Computed values

InAl2GaAs3Sb (space group Cm, no. 8), (010)-oriented surface, 8.3-Å-thick slab | PBE0@PBE | calculated smallest direct gap: 2.583 eV
WSSe (space group P3m1, no. 156) | PBE+D3(BJ) | calculated smallest direct gap: 1.212 eV; vs experimental value: WSSe (alloy, P63/mmc): optical gap = 1.77 eV (1 layer, micro-photoluminescence peak)
GeSi2N4 (space group P21/m, no. 11), (010)-oriented surface, 4.4-Å-thick slab | HSE06 | calculated smallest direct gap: 1.839 eV
ordered Ga0.5Al0.5As (space group Cm, no. 8), (010)-oriented surface, 10.1-Å-thick slab | HSE06@PBE | calculated smallest direct gap: 1.879 eV